Calculated properties

- AlCuPdRh in F-43m, at 12 GPa: optB88-vdW theoretical band gap 0.0 eV
- BaCuSb in Cmcm: rev-vdW-DF2 theoretical band gap 0.0 eV
- cubic GaN, -2.4% biaxial strain in the (001) plane: r2SCANh theoretical band gap 2.9 eV [experimental value: unstrained GaN (zincblende, F-43m): band gap = 3.24 eV (300 K, direct)]
- CoIrW2 in P4/mmm, on the lattice of W2IrRh: DFT-LDA theoretical band gap 0.0 eV
- AlBGa2N4 in P-42m: B3PW91 theoretical band gap 4.7 eV
- In4P3Sb in Amm2, +1.5% biaxial strain in the (100) plane, other dimensions held: optB88-vdW theoretical band gap 0.0 eV
- In2Al5P7 in I-4m2, on the lattice of In2Al5As7: DFT (PBEsol) theoretical band gap 1.4 eV
- Ba2SnI6 in C2/m, on the lattice of Sr2SnI6: DD-r2SCANH theoretical band gap 3.6 eV
- CsI5Li3Rb in Cm: hybrid DFT (HSE06) theoretical band gap 4.9 eV
- GeTaTi in P-62m: hybrid DFT (HSE06) theoretical band gap 0.0 eV
- β-C2H2O4, at 3 GPa: rVV10 theoretical band gap 3.1 eV
- CTa2Zr in Cmmm, +2% biaxial strain in the (001) plane: DFT (r2SCAN) theoretical band gap 0.0 eV
- AuTa4 in I4/m, +2% biaxial strain in the (110) plane, other dimensions held: DFT (PBEsol) theoretical band gap 0.0 eV
- CoIrAg in I4mm, on the lattice of CoNiAg: DFT (PBEsol) theoretical band gap 0.0 eV
- rock-salt SSc, +3.6% uniaxial strain along [110]: AM05 theoretical band gap 0.0 eV [experimental value: unstrained SSc (Fm-3m): band gap = 0 eV (a metal, no gap)]
- ordered In0.5Al0.5P in P-4m2: GW (G0W0@r2SCAN) theoretical band gap 2.4 eV [experimental value: In0.5Al0.5P (alloy, F-43m): smallest direct gap = 2.69 eV (film, 5 K)]
- CaMgS2 in R-3m: hybrid DFT (HSE06) theoretical band gap 3.8 eV
- BaSrH2N2 in Amm2: DD-RSH-CAM theoretical band gap 2.9 eV
- CdCu2SSe3Sn in Cm: PBE0+SOC theoretical band gap 1.4 eV
- MgIn3Sc4Ni2 in Amm2: HSE12s theoretical band gap 0.0 eV
- ZrPtPb in F-43m, on the lattice of ZrPtSn: MS1 theoretical band gap 1.0 eV
- C6V5Zr in P4/mmm: hybrid DFT (HSE06) theoretical band gap 0.0 eV
- Ag2MnSe4Sn in I-42m: hybrid DFT (HSE06) theoretical band gap 0.8 eV
- CdMg7S5Se3 in P3m1: sX-LDA theoretical band gap 2.8 eV